Cu2GeS3 (space group Imm2), biaxially strained by +4.5% in the (100) plane, cell otherwise fixed / DFT-HSE06 (remark: doubtful) / calculated smallest direct gap: 0.574 eV [lab value: unstrained Cu2GeS3 (Cc): band gap = 1.65 eV (powder, 295 K, quantum-efficiency edge)]
Ruddlesden-Popper Sr2SnO4 (space group I4/mmm), -3% strain applied along the [110] axis / PET-OMAD-S (machine-learned potential) / volume per atom: 14.5 Å³ per atom
Bi2Se3 (space group P-3m1) / HSE06+D3(BJ) / calculated energy band gap: 0.79 eV [lab value: Bi2Se3 (phase not stated): band gap = 0.3 eV (approximate value)]
Rb2ZrI3Br3 (space group R-3m), pressure: 2 GPa / DFT (LDA) / calculated energy band gap: 1.56 eV
FeCo2Pd (space group P4/mmm) / DFT-r2SCAN / density of states within about 0.2 eV of the Fermi energy: 0.737 states/eV per atom / mean Fermi velocity ⟨v_F⟩: 4.340 10⁵ m/s / spin polarization ratio near the Fermi energy: -64.30 % / largest atomic spin magnetic moment: 3.050 μ_B
Mg2AgAlS4 (space group Aem2) / DFT (LDA) (remark: doubtful: it includes the strain energy of another functional's geometry) / formation energy from the elements: -1.17 eV/atom
ZrW2VSi4 (space group C2/m) / PET-OMat-S (machine-learned potential) / lowest zone-center optical phonon frequency (negative if imaginary): -148.0 cm^-1
Bi3RuSc2O9 (space group P-3m1) / PBEsol+DMFT / long-time d-shell moment in the paramagnet (maximum over sites): 0.894 μ_B / largest instantaneous d-shell magnetic moment: 1.471 μ_B
In5N2Sb3 (space group Imm2), at 1 GPa / DFT-r2SCAN / longest In–neighbour distance in the first coordination sphere: 3.396 angstrom / volumetric strain: -1.614 %
RhBi2 (space group C2/m) / DFT-PBEsol / density ρ: 11.79 g cm⁻³ / average nearest-neighbour interatomic distance: 2.765 angstrom / cell parameter a: 12.63 angstrom / unit cell dimension b: 4.206 angstrom / length of lattice vector c: 5.685 angstrom / ∠(a, c) of the conventional cell: 103.8 deg [lab value: RhBi2 (α, P21/c): density = 11.94 g/cm³ (X-ray)]
Rb3AgH4 (space group Imm2) / TPSS (remark: doubtful) / directionally averaged hole effective mass (harmonic mean): 1.262 m₀
TaMo2Se6 (space group Cm), -2.4% biaxial strain in the (001) plane / revTPSS / density of states within about 0.2 eV of the Fermi energy: 0.439 states/eV per atom